Calculated properties

| Compound | Space group | Case | Method | Calculated direct band gap [eV] | experiment |
|---|---|---|---|---|---|
| ScInN2 | P3m1 | - | LDA (VWN) | 1.497 | - |
| 4H-SiC | P63mc | +2.4% biaxial strain in the (0001) plane, other dimensions held | GW (G0W0 from PBE) | 4.221 | unstrained SiC (cubic, F-43m): smallest direct gap 6.0 eV (300 K) |
| CdZn₅S₆ | P3m1 | - | HSE06@PBE | 2.636 | - |
| Al₃InAs₄ | P4̄3m | - | WC | 1.331 | - |
| ZnGa₆SiN₈ | Pm | at 6 GPa | PBE0@PBE | 4.056 | - |
| CaHfO2S | P4/mmm | at 3 GPa | GW (G0W0 from PBE) | 4.251 | - |
| InAl₃O₆ | R3 | - | PBE0 | 6.047 | - |
| La₂YScO₆ | Pm | - | PBE | 3.592 | - |
| BaPbZr₂O₆ | Pmm2 | - | PBE0@PBE | 5.647 | - |
| CdSnSi₂O₇ | C2 | - | PBE | 3.076 | - |
| Sc₂TaVO₈ | I4̄ | +1.5% biaxial strain in the (001) plane | PBE0+D3(BJ)-ATM | 4.804 | - |
| LiInSn2O6 | Pmm2 | - | mBJ | 2.868 | - |
| MgSnN2 | P3m1 | on the lattice of MgGeN2 | PW91 | 0.342 | unstrained MgSnN2 (alloy, Fm-3m): band gap 2.3 eV |
| Mg₂Br₃I | P3m1 | - | GW (G0W0 from PBE) | 4.775 | - |
| GaAl₃N₄ | Pm | +0.75% biaxial strain in the (001) plane | HSE06@PBE | 4.824 | Al0.75Ga0.25N (alloy, wurtzite, P63mc): band gap 5.25 eV (film, 300 K, deep-UV photoluminescence) |
| 2H-WSe2 | P63/mmc | - | rVV10 | 1.413 | smallest direct gap 1.69 eV (0 K, reflectance of the A exciton) |